Simulation summary

| formula | symmetry | case | theory | mean atomic volume [A^3/atom] | experimental value |
|---|---|---|---|---|---|
| stannite Cu₂ZnSiTe₄ | I4̄2m, No. 121 | biaxial ε_∥ = -1.2%, (100) plane | PET-OMat-S+D3(BJ) (machine-learned potential) | 26 | - |
| V₂Ru₃ | I4/mmm, No. 139 | - | r2SCAN | 14 | - |
| SrCuInS₃ | Cmcm, No. 63 | - | MACE-MPA-0 (machine-learned potential) | 21 | - |
| HfSiC₂ | R3m, No. 160 | - | PBE0 | 13 | - |
| BeHgMg₂Se₄ | R3m, No. 160 | - | MACE-MPA-0 (machine-learned potential) | 25 | - |
| TiNbMo₃Al | Amm2, No. 38 | - | PBEsol | 16 | - |
| A15 W | - | - | LDA | 16 | volume 16.42 Å³/atom (diffraction) |
| RhNiIn₂ | P4/mmm, No. 123 | - | HSE06 | 16 | - |